Simulation summary

At the GGA-PBE level, HfN4NbTaTi [P2/m, no. 10] ((1+1) SL) shows an average volume per atom of 11 Å3/atom. According to HSE06@PBE, a two-dimensional structure of ordered In0.5Ga0.5S (bilayer, 180° twist, S on top of In) (remark: doubtful) has an ionization potential (IP) of 6.9 eV. According to rSCAN, C2CsKPt [P2/m, no. 10] ((1+1) SL) has a reciprocal of the direction-averaged inverse hole effective mass of 0.397 m_0. At the LDA level, a two-dimensional structure of S2W (180°-twisted bilayer, S-on-S stacking) shows an EA of 4.1 eV. According to LDA, a two-dimensional structure of S2V (bilayer, one layer rotated by 180°, S at the hollow site) (remark: doubtful) has a work function Φ of 6.3 eV. According to PET-OMat-S (machine-learned potential), CoPtNi2Cu2 [P3m1] (2 + 2 superlattice) has a ΔEf of 0.0 eV/atom. According to LDA, a two-dimensional structure of SSeTa (2L, parallel, top-layer Se over bottom-layer S) (remark: doubtful) has a work function Φ of 6.0 eV. According to GGA-PBEsol, Ba2O6SnTi [P4/mmm, no. 123] has an average volume per atom of 13 Å3/atom. At the r2SCAN+rVV10 level, a sheet of SnBiSbTe4 (two layers, turned 180°, Te over Bi) (remark: doubtful) shows an ionization potential (IP) of 5.2 eV. At the r2SCAN+rVV10 level, Br3CsV [P6_3/mmc, no. 194] (remark: not the ground state; doubtful: it includes the strain energy of another functional's geometry) shows a ΔEf of -1.8 eV/atom. According to GGA-PBE, Mg2AuAgCd2 [P-6m2] has an average volume per atom of 20 Å3/atom. According to GGA-PBE, KO3Ta [Amm2, no. 38] has an average volume per atom of 13 Å3/atom. In experiments on KO3Ta (Pm-3m), the volume is 12.69 Å³/atom (298 K, diffraction). According to GGA-PBEsol, Be4CdCu [F-43m, no. 216] (remark: doubtful: it includes the strain energy of another functional's geometry) has a ΔEf of 0.0 eV/atom. At the GGA-PBEsol level, AlGaO3 [Cm, no. 8] ((2+2) SL) shows an average volume per atom of 14 Å3/atom. At the GGA-PBE level, PbSSnTe [Pm, no. 6] ((3+3) SL) shows an average Pb nearest-neighbor distance of 2.809 Å and an average Sn nearest-neighbor distance of 2.725 Å. According to GGA-PBE, AlGaInO6Sc [R3, no. 146] ((1+1) SL) has an average volume per atom of 11 Å3/atom.